Simulation summary

zinc blende gallium mononitride (F-43m) by PET-OMat-S (machine-learned potential) → formation energy -0.52 eV per atom; vs measured: GaN (P63mc): formation enthalpy -100 kJ/mol
Co3 Ge1 Pd1 Si3 (Pm) by rev-vdW-DF2 (remark: doubtful: it includes the strain energy of another functional's geometry) → formation energy -0.46 eV per atom
Ca2 Fe1 O6 Sb1 (P21/m) by PBE+U → formation energy -2.54 eV per atom
Hf1 O4 Si4 Zr3 (I4mm) by MACE-MPA-0 (machine-learned potential) → formation energy -1.83 eV per atom
N2 Nb1 Ta1 (C2) by PET-OMat-S+D3(BJ) (machine-learned potential) → formation energy -1.25 eV per atom
Bi1 Nb1 Se4 (Cmmm) by GGA-PBE → formation energy -0.33 eV per atom
L12 Cu3Ag by GGA-PBEsol → formation energy 0.07 eV per atom
Cs1 Nb2 O7 Sc1 (P4/mmm) by MACE-MPA-0 (machine-learned potential) → formation energy -2.65 eV per atom